Simulation summary

## InGa2Sb2As in Cm
r2SCAN results
volume: 29 Å³ per atom

## PtNiSi2 in P4mm
r2SCAN results
volume: 13 Å³ per atom

## Si5C3 in Pm
r2SCAN results
volume: 13 Å³ per atom

## Ti in Im-3m
r2SCAN results
volume: 17 Å³ per atom
measured: volume 17.68 Å³/atom (298 K, diffraction)

## defect chalcopyrite CdIn2Se4 in I-4
r2SCAN results
volume: 29 Å³ per atom

## lanthanum niobate (LaNbO4) in P-4m2
PBE results
volume: 13 Å³ per atom
measured: LaNbO4 (C2/c): volume 13.95 Å³/atom (diffraction)

## ScTaSbP in P-6m2, +1.2% strain applied along the [1-100] axis
PET-OMat-S (machine-learned potential) results
volume: 20 Å³ per atom

## Pt4Zn3Ga3 in P2/m, +2.4% biaxial strain in the (001) plane
PBE results
volume: 17 Å³ per atom

## AuCuSn8 in C222, -0.5% strain applied along the [010] axis
SevenNet-0 (machine-learned potential) results
volume: 25 Å³ per atom

## BaMo2As2 in I4/mmm
optB88-vdW results
volume: 23 Å³ per atom

## ordered Hf0.25Zr0.75S2 in P-43m
PBEsol results
volume: 20 Å³ per atom

## Mo3Ru4NiB2 in P4/mbm
PBE results
volume: 13 Å³ per atom